As measured, As2O5 (P212121) has a volume of 12.07 Å³/atom (diffraction). We ran r²SCAN on orthorhombic arsenic anhydride and found that its mean atomic volume is 12.2 Å3/atom.

When LiMnSi2O6 [#64] is calculated with r2SCAN+U+rVV10, the mean atomic volume is 10.7 Å3/atom.

When Li2CoW2O8 [#2] is calculated with PBE, the highest magnetic moment on any atom is 2.44 Bohr magnetons, the net magnetization is 0.00 T and the magnetic energy difference ΔE = E_other − E_FM (lowest-energy other order) is -10 meV per magnetic atom.

We ran r2SCAN+rVV10 on Cs2HgCl2 [#129] and found that its mean atomic volume is 40.5 Å3/atom.

We ran r²SCAN on Ce2BiN2 [I4/mmm] and found that its net spin moment is 0.00 μB/atom.

We ran r2SCAN+U on Fe5(OH)3F7 [#1] and found that its mean atomic volume is 10.6 Å3/atom.

We ran r²SCAN on potassium magnesium hydride [#221] and found that its ΔE_f is -0.36 eV/atom.

When Ir2Pt6B [#139] is calculated with PBE, the net spin moment is 0.00 μB/atom.

When NaPt4Be2As2 [#123] is calculated with r2SCAN+rVV10, the ΔE_f is -0.53 eV/atom.

In experiments on SbO2 (phase not stated), the optical gap is 2.95 eV (UV spectroscopy). When β-SbO2 [C2/c] is calculated with r2SCANh, the calculated electronic band gap is 3.59 eV.

We ran r2SCAN+rVV10 on TiCuGeAs [P4/nmm] and found that its net spin moment is 0.00 μB/atom.

When TlBiOF2 [#129] is calculated with optB86b-vdW, the mean atomic volume is 18.9 Å3/atom.

We ran r2SCAN+rVV10 on CsRbF2 [#123] and found that its mean atomic volume is 21.1 Å3/atom.

When GdMgAu2 [#194] is calculated with PBE, the G is 29.8 GPa and the elastic modulus (E) is 79 GPa.

When MgF2·5H2O [#60] is calculated with r2SCAN+D3, the ΔE_f is -1.50 eV/atom.

When KLuTi2O6 [R-3] is calculated with r2SCAN+U, the ΔE_f is -3.27 eV/atom.

When Rb2(OH)Br [#11] is calculated with HSE06, the calculated electronic band gap is 5.05 eV.

We ran r²SCAN on Sr2RhGa3 [#191] and found that its net spin moment is 0.00 μB/atom.

When MnHfO3 [R32] is calculated with r²SCAN, the mass per unit volume is 7.72 g cm⁻³, the energy above the convex hull of competing phases is 61 meV/atom and the cohesive energy is 6.60 eV/atom.

We ran r²SCAN on NiReSbO6 [#102] and found that its ΔE_f is -1.51 eV/atom.

In the lab, Cs2Te (Pnma) shows a density of 4.3 g/cm³ (pycnometric). When dicesium telluride [#62] is calculated with r²SCAN, the mass per unit volume is 4.09 g cm⁻³, the energy above the convex hull of competing phases is -166 meV/atom and the cohesive energy is 2.45 eV/atom.

We ran r2SCAN+rVV10 on LiOH [P1] and found that its calculated electronic band gap is 5.22 eV.

We ran HSE06 on LiCo3O5 [P-1] and found that its E_g^HSE06 is 2.37 eV.

We ran r²SCAN on Lu3Ru2Ge3 [#63] and found that its net spin moment is 0.00 μB/atom.